Simulation summary

Compound, Space group, Case, measured, Method, Result
Pd₃Se₅Te, R3, -, -, PBEsol, lattice constant a 6.582 Å; lattice constant c 14.40 Å; density 7.765 g/cm³; mean distance to the nearest neighbour 2.537 Å
GeSi2, P-3m1, -, -, r²SCAN, lattice constant a 3.896 Å; lattice constant c 9.532 Å; density 3.414 g/cm³; mean distance to the nearest neighbour 2.369 Å; shortest distance from Ge to its first shell of neighbours 2.391 Å; longest distance from Ge to its first shell of neighbours 2.406 Å
K2SbBr5, C2, -, -, r²SCAN, lattice constant a 14.03 Å; lattice constant b 6.226 Å; lattice constant c 9.380 Å; density 2.900 g/cm³; mean distance to the nearest neighbour 2.861 Å; β of the conventional cell 123.1 °
Ba₃Lu₄O₉, R3, -, "a = 6.03, c = 24.753 Å (diffraction)", r²SCAN, lattice constant a 5.999 Å; lattice constant c 24.87 Å; density 8.072 g/cm³; mean distance to the nearest neighbour 2.270 Å; shortest distance from O to its first shell of neighbours 2.161 Å; longest distance from O to its first shell of neighbours 2.356 Å
Al₃Co₄Ge, P4/mmm, -, -, PBEsol, lattice constant a 2.836 Å; lattice constant c 11.32 Å; density 7.097 g/cm³; mean distance to the nearest neighbour 2.437 Å; shortest distance from Co to its first shell of neighbours 2.425 Å; longest distance from Co to its first shell of neighbours 2.881 Å
wurtzite MgSe, P63mc, -, "a = 4.145, c = 6.723 Å (hexagonal); MgSe (rock salt, Fm-3m): density = 4.21 g/cm³", r²SCAN, lattice constant a 4.222 Å; lattice constant c 6.813 Å; density 3.260 g/cm³; mean distance to the nearest neighbour 2.574 Å; shortest distance from Mg to another atom 2.574 Å
CdSeTeZn, Pmm2, -, -, r²SCAN, lattice constant a 4.289 Å; lattice constant b 4.345 Å; lattice constant c 6.149 Å; density 5.570 g/cm³; mean distance to the nearest neighbour 2.582 Å; shortest distance from Cd to its first shell of neighbours 2.666 Å
As₂Nb, C2/m, +1% (001) biaxial strain, "As2Nb (C2/m): a = 9.354, b = 3.381, c = 7.799 Å (on the paper's own axes); unstrained As2Nb (monoclinic, C2/m): density = 7.41 g/cm³", r²SCAN, lattice constant a 9.467 Å; lattice constant b 3.452 Å; lattice constant c 7.831 Å; density 7.270 g/cm³; mean distance to the nearest neighbour 2.623 Å; shortest distance from As to its first shell of neighbours 2.461 Å